First-principles data

When arsenic on the nitrogen site in Na₅MoNO₄ (Cmcm, No. 63) (on 1 of 4 sublattice sites) is calculated with HSE06, the theoretical widest gap near the Fermi level is 2.942 eV and the theoretical gap between filled and empty levels is 2.942 eV.
We ran PBEsol on a neutral cesium vacancy defect in CsAu₃S₂ (P3̄m1, No. 164) (cell size N_atoms = 36) and found that its theoretical widest gap near the Fermi level is 1.816 eV and its theoretical gap between filled and empty levels is 0.000 eV.
When neutral antisite tin on the sulfur sublattice (next to 5 Pb) in Pb₃SnS₄ (Amm2, No. 38) (cell size N_atoms = 24) is calculated with TASK, the theoretical widest gap near the Fermi level is 0.343 eV and the theoretical gap between filled and empty levels is 0.155 eV.
When indium on the magnesium site (site 4 of 4) in Mg₂SeTe (Cm, No. 8) (on 1 of 16 sublattice sites) is calculated with HSE06, the theoretical widest gap near the Fermi level is 1.577 eV, the theoretical gap between filled and empty levels is 0.455 eV, the net spin moment of the cell is 1 μB and the largest spin moment on one atom is 0.256 μB.
When oxygen on the nitrogen site (site 2 of 2) in Ga₃N₂P (P31m, No. 157) (on 1 of 12 sublattice sites) is calculated with OFR2, the theoretical widest gap near the Fermi level is 0.287 eV and the theoretical gap between filled and empty levels is 0.000 eV.
When tellurium on the sulfur site (site 5 of 9) in Nb₂S₉ (P1̄, No. 2) (5.56% Te doping) is calculated with HSE06+D3(BJ), the theoretical widest gap near the Fermi level is 1.722 eV and the theoretical gap between filled and empty levels is 1.722 eV.
We ran r²SCAN on Sn substituting for V in Sr3V2O8 (R-3m) (25% Sn) and found that its theoretical widest gap near the Fermi level is 3.426 eV. In experiments on undoped Sr3V2O8 (R-3m), the band gap is 3.75 eV (powder, UV-vis diffuse reflectance).
When neutral antisite scandium on the indium sublattice in ScCd₃InO₆ (R3m, No. 160) (cell size N_atoms = 44) is calculated with HSE06, the theoretical widest gap near the Fermi level is 1.949 eV and the theoretical gap between filled and empty levels is 1.949 eV.